Simulation summary

Cu3Au-type Cu3Pt
functional: DFT (PBE)
density of states within about 0.2 eV of the Fermi energy: 0.435 states/eV per atom

intermetallic Pd3Rh (Pm-3m)
functional: DFT (PBE)
density of states within about 0.2 eV of the Fermi energy: 1.966 states/eV per atom
Voigt–Reuss–Hill shear modulus: 66.73 GPa
polycrystalline Young's modulus (Hill): 179.0 GPa
c11: 241.3 GPa
c12: 161.0 GPa
c44: 93.75 GPa

IrPt3Si4 (iridium platinum silicide) (Pm), +1.2% biaxial strain in the (010) plane
functional: SCAN
density of states within about 0.2 eV of the Fermi energy: 0.227 states/eV per atom

intermetallic CoPd (R-3m), +1.5% biaxial strain in the (10-10) plane
functional: WC
density of states within about 0.2 eV of the Fermi energy: 1.132 states/eV per atom
Fermi-surface average of vF: 3.488 10⁵ m/s
spin polarisation in the vicinity of the Fermi level: -73.71 %
largest local magnetic moment (spin contribution): 1.941 μB
lab value: unstrained CoPd (alloy, Fm-3m): ordered moment = 2 μB (for Co, neutron diffuse scattering)

TaVC2 (tantalum vanadium carbide) (P-6m2), on the lattice of TaNbC2
functional: DFT (PBE)
density of states within about 0.2 eV of the Fermi energy: 0.573 states/eV per atom
Fermi-surface average of vF: 2.894 10⁵ m/s

FeS (iron sulfide), 2D slab
functional: MS2
density of states within about 0.2 eV of the Fermi energy: 0.478 states/eV per atom

NiSiC (F-43m)
functional: DFT (PBE)
density of states within about 0.2 eV of the Fermi energy: 0.307 states/eV per atom
Fermi-surface average of vF: 4.906 10⁵ m/s

Pd2Si (palladium silicide) (Fm-3m), +1% biaxial strain in the (001) plane
functional: DFT (PBEsol)
density of states within about 0.2 eV of the Fermi energy: 0.484 states/eV per atom
Fermi-surface average of vF: 6.410 10⁵ m/s
energy difference ΔE with respect to the unstrained lattice: -1.658 meV/atom
direction-averaged in-plane stress σip (positive for tension): 0.155 GPa

LaRhGe3 (lanthanum rhodium germanide) (I4mm), +3% biaxial strain in the (110) plane, other dimensions held
functional: optB88-vdW
density of states within about 0.2 eV of the Fermi energy: 0.327 states/eV per atom
energy difference ΔE with respect to the unstrained lattice: 21.59 meV/atom
direction-averaged in-plane stress σip (positive for tension): 5.084 GPa

intermetallic TiCu (P-6m2)
functional: rSCAN
density of states within about 0.2 eV of the Fermi energy: 1.118 states/eV per atom
Fermi-surface average of vF: 2.883 10⁵ m/s

NbP (P-6m2)
functional: SCAN
density of states within about 0.2 eV of the Fermi energy: 0.212 states/eV per atom
Fermi-surface average of vF: 3.557 10⁵ m/s

TiPtSiP (P4/nmm)
functional: DFT (PBEsol)
density of states within about 0.2 eV of the Fermi energy: 0.473 states/eV per atom

AgBSi (P6_3/mmc), at 10 GPa
functional: DFT (PBEsol)
density of states within about 0.2 eV of the Fermi energy: 0.144 states/eV per atom

HfTe2 (P-3m1), +1.2% uniaxial strain along [0001]
functional: rev-vdW-DF2
density of states within about 0.2 eV of the Fermi energy: 0.243 states/eV per atom
Fermi-surface average of vF: 4.291 10⁵ m/s
energy difference ΔE with respect to the unstrained lattice: 0.448 meV/atom
uniaxial stress (+ tensile, − compressive): 0.340 GPa

HfVMoC2 (hafnium vanadium molybdenum carbide) (R3m)
functional: DFT (PBE)
remark: doubtful
density of states within about 0.2 eV of the Fermi energy: 0.328 states/eV per atom

Hf2Mo2CN (Cmmm), +3% biaxial strain in the (010) plane
functional: RPBE
density of states within about 0.2 eV of the Fermi energy: 0.663 states/eV per atom